Computed values

Compound; Space group; Case; observed; Method; Mean atomic volume [Å³/atom]
Ba₂ZrPbO₆; Fm3̄m, #225; (111)-plane biaxial strain: -0.75%; -; r2SCAN meta-GGA; 15.2
tetragonal perovskite PbTiO₃; -; uniaxially strained by +3% along [001]; unstrained PbTiO3 (P4mm): volume = 12.62 Å³/atom (298 K, diffraction); DFT (PBEsol); 12.9
cubic BaSnO₃; -; (111)-plane biaxial strain: +3%; unstrained BaSnO3 (Pm-3m): volume = 13.87 Å³/atom (diffraction); DFT (PBE); 15.3
In3GaSe4; P3m1; -1.2% uniaxial strain along [1-100]; -; PBE+D3(BJ); 28.0